Computed values

- AlB2P3 (P-3m1): HSEsol calculated energy band gap 0.00 eV
- SnZnO2 (#156): PBE (remark: doubtful: the gap is so narrow that the bands may be crossed or inverted) calculated minimum direct energy gap 0.555 eV
- ordered CdBeS1.5Te0.5 (#156): PBE lowest optical phonon frequency at Γ (imaginary shown as negative) 18.04 cm^-1
- Cd2SnO4 (Pbam): r²SCAN+rVV10 calculated energy band gap 0.88 eV
- LaB6 (Pm-3m), +0.75% uniaxial strain along [001]: optB88-vdW DOS near EF (about ±0.2 eV) 0.122 states/eV per atom, total energy per atom referenced to zero strain 0.817 meV/atom, uniaxial stress (tension positive) 3.363 GPa
- PbSi2N4 (#9): GFN1-xTB (tight binding) GH 63.81 GPa, Young's modulus (Voigt–Reuss–Hill average) 167.0 GPa
- Na2MnGeS4 (#121), -1.2% (110) biaxial strain: LDA maximum atom-resolved spin moment 4.541 Bohr magnetons
- ordered Ta0.5Nb0.5Al5 (#149), +1.5% (0001) biaxial strain: r2SCAN mean atomic volume 16.2 Å³/atom
- Cs2SrV4O12 (#123): PBEsol mean atomic volume 18.3 Å³/atom [measured: volume = 18.41 Å³/atom (diffraction)]
- EuRh9Ge4 (#140): PBE+U cell parameter a 8.515 Å, unit-cell edge length c 12.50 Å
- 4H-carborundum: PBE calculated minimum direct energy gap 3.346 eV [measured: SiC (3C, F-43m): smallest direct gap = 6.0 eV (298 K)]
- IrPtCoAl3 (#99): MACE-MPA-0 (machine-learned potential) (remark: doubtful: it relaxed to a cell whose proportions differ from the given one's by over 8%) bulk modulus 216 GPa
- CdSnSbBi (#25), -3% biaxial strain parallel to (100), zero out-of-plane strain: LDA DOS near EF (about ±0.2 eV) 0.442 states/eV per atom, ⟨vF⟩ 7.244 10⁵ m/s
- 15R-ZnS (R3m), -3% biaxial strain in the (0001) plane: PBE electron effective mass m* 0.18 mₑ [measured: unstrained ZnS (phase not stated): electron mass = 0.27 m_e]
- CdCl2-type nickelous iodide (#166): rev-vdW-DF2 (remark: not the ground state) magnetic moment 0.66 Bohr magnetons per atom
- NbWSi4 (#65): PBEsol DOS near EF (about ±0.2 eV) 0.261 states/eV per atom
- La5N4Sb (#12): PET-MAD-S 1.6 (machine-learned potential) (remark: without LO-TO splitting) highest Γ-point phonon frequency 464 cm^-1
- ZnHfF6 (#225), -1.2% (110) biaxial strain: PET-OMat-S (machine-learned potential) total energy per atom referenced to zero strain 1.884 meV/atom, mean in-plane stress (negative in compression) -1.523 GPa
- Zn6S5Se (#115), [110] axis strained uniaxially by +3%: Stillinger-Weber (force field) total energy per atom referenced to zero strain 3.392 meV/atom, uniaxial stress (tension positive) 1.810 GPa
- In5P4As (I-4): PBEsol enthalpy of formation -0.21 eV per atom
- In2GaAlAs3P (Cm), -1.2% biaxial strain in the (001) plane: LDA calculated energy band gap 0.43 eV
- metallic silver: PBE DOS near EF (about ±0.2 eV) 0.275 states/eV per atom, ⟨vF⟩ 13.90 10⁵ m/s, GH 27.08 GPa, Young's modulus (Voigt–Reuss–Hill average) 73.94 GPa, c11 110.8 GPa, c12 81.66 GPa [measured: shear modulus = 30 GPa (polycrystal, annealed, commercial purity), Young's modulus = 76 GPa (fcc), C11 = 122.2 GPa (fcc, single crystal, 298 K, adiabatic), C12 = 92 GPa (cubic, single crystal, 298 K, adiabatic)]
- Sr2ZnMoO6 (Fm-3m), at 4.5 GPa: PBE calculated minimum direct energy gap 2.346 eV
- Zr2WVO8 (#65), -1.5% (001) biaxial strain: PBEsol mean atomic volume 11.6 Å³/atom
- TlIn3As4 (#156): GFN1-xTB (tight binding) c44 12.16 GPa
- RhCuAl2 (#123): r2SCAN mean atomic volume 13.2 Å³/atom
- Fe3Ni5 (Pmm2): MEAM (force field) bulk modulus 178 GPa
- PbRuO3Se (#38): PBE (remark: doubtful: it includes the strain energy of another functional's geometry) enthalpy of formation -0.58 eV per atom
- ordered W0.75Mo0.25SeTe (#156): rev-vdW-DF2 enthalpy of formation -0.31 eV per atom
- InGaPAs (R3m), -0.75% biaxial strain in the (0001) plane: PBE strain perpendicular to the (0001) plane 0.369 %
- TaMnGe4 (C2/m), +2.4% uniaxial strain along [010]: PBEsol magnetic moment 0.20 Bohr magnetons per atom
- Zr2SbN2 (#139), at p = 2 GPa: LAK DOS near EF (about ±0.2 eV) 0.119 states/eV per atom